Simulation summary

With r2SCAN+rVV10, we obtain for trigonal HfPo₂ (P3̄m1) a shear modulus G of 18 GPa and a Young's modulus of elasticity of 44 GPa.
Calculations on rhombohedral radium cadmium sulfide RaCd₃₀S₃₁ (R3̄) with r2SCANh yield a cell volume per atom of 20.6 Å3/atom.
Measurements on Co4B6O13 (I-43m) find a volume of 9.11 Å³/atom (diffraction). Calculations on cubic Co₄B₆O₁₃ (I4̄3m) with hybrid DFT (HSE06) yield a cell volume per atom of 9.1 Å3/atom.
Calculations on Ir5Al8 (Pm-3m) with DFT (r2SCAN) yield a heat of formation of -0.87 eV per atom.